Formula  Space group  Functional  Result  expt.
YGdBaSiTe2  P3m1  DFT-HSE06  calculated band gap 0.08 eV  -
Bi2TeSe5  Pm  r2SCAN+rVV10  net magnetic moment 0.00 μB per atom  -
Mn2LaPN  Cmcm  DFT-r2SCAN  density 6.27 g/cm³; energy above competing phases -74 meV/atom; cohesive energy 4.81 eV/atom; states at Fermi level 0.42 per eV per atom  -
Ag2S  Cmcm  the RPA on the volume (on r2SCAN's orbitals)  volume by the RPA 19.84 Å³ per atom  Ag2S (P21/c): volume = 18.90 Å³/atom (diffraction)